Calculated properties

When AlB4P5 (Cm) is calculated with PET-OMat-S (machine-learned potential), the bulk modulus B_0 is 127 GPa.

When rock-salt lead(II) selenide is calculated with LDA, the bulk modulus B_0 is 59 GPa. As measured, PbSe (Fm-3m) has a bulk modulus of 47.9 GPa (rock salt, 298 K, high-pressure neutron powder diffraction).

When PbHgSSe (P4/mmm) is calculated with PET-OMat-S (machine-learned potential), the bulk modulus B_0 is 49 GPa.

When Sc2GaN3 (Immm) is calculated with PBEsol, the bulk modulus B_0 is 213 GPa.

When chromium monophosphide (CrP) (P63/mmc) (started as NiAs type) is calculated with PET-OMat-S (machine-learned potential), the bulk modulus B_0 is 181 GPa.

When MgSiN2 (P3m1) is calculated with PBE, the bulk modulus B_0 is 150 GPa. Measurements on MgSiN2 (Pna21) find a bulk modulus of 184 GPa (powder).

When ordered PdNiGe0.5Si0.5 (P-6m2) is calculated with MACE-MPA-0 (machine-learned potential), the bulk modulus B_0 is 168 GPa.

When Ga3NP2 (P3m1) is calculated with r2SCAN+rVV10, the bulk modulus B_0 is 105 GPa.

We ran GFN1-xTB (tight binding) on Ga3ScO6 (R3) and found that its bulk modulus B_0 is 127 GPa.

When FePtNi2 (Pmm2) is calculated with EAM (force field), the bulk modulus B_0 is 179 GPa.

We ran r2SCAN on zinc-blende mercuric selenide (F-43m) and found that its bulk modulus B_0 is 50 GPa. In the lab, HgSe (F-43m) shows a bulk modulus of 53.8 GPa.

When barium tritelluride (BaTe3) (P-421m) is calculated with PBEsol, the bulk modulus B_0 is 33 GPa.

We ran LDA on rock-salt cadmium telluride (Fm-3m) and found that its bulk modulus B_0 is 62 GPa. Experimentally, CdTe (Fm-3m) has a bulk modulus of 68.7 GPa (6-coordinate, high-pressure phase).

We ran PBEsol on Co2ZrV2 (I4/mmm) and found that its bulk modulus B_0 is 174 GPa.

When LuCo4P2 (P42/mnm) is calculated with PBEsol, the bulk modulus B_0 is 224 GPa.

We ran PET-OMat-S (machine-learned potential) on TiNiSi4 (R-3m) and found that its bulk modulus B_0 is 121 GPa.

We ran SevenNet-0 (machine-learned potential) on CrSi2-type WAl2 (remark: doubtful: the cell is unstable against strain in DFT) and found that its bulk modulus B_0 is 151 GPa. When it is measured, the bulk modulus is 168 GPa (powder X-ray diffraction in a diamond-anvil cell to 31.5 GPa).

We ran AM05 on Zn3SeTe2 (P3m1) and found that its bulk modulus B_0 is 51 GPa.

We ran Stillinger-Weber (force field) on Hg2Cd4Se3Te3 (P3m1) and found that its bulk modulus B_0 is 47 GPa.

When calcite-type GaBO3 (R-3c) is calculated with PET-OMat-S (machine-learned potential), the bulk modulus B_0 is 177 GPa.

When ZrGe5N8 (R-3m) is calculated with SevenNet-l3i5 (machine-learned potential), the bulk modulus B_0 is 192 GPa.

We ran r2SCAN on Ga3P2As (Imm2) and found that its bulk modulus B_0 is 84 GPa.

We ran SevenNet-0 (machine-learned potential) on NiCuAl2 (Cm) and found that its bulk modulus B_0 is 136 GPa.

When CdI2-type magnesium dichloride is calculated with SevenNet-0+D3(BJ) (machine-learned potential), the bulk modulus B_0 is 19 GPa.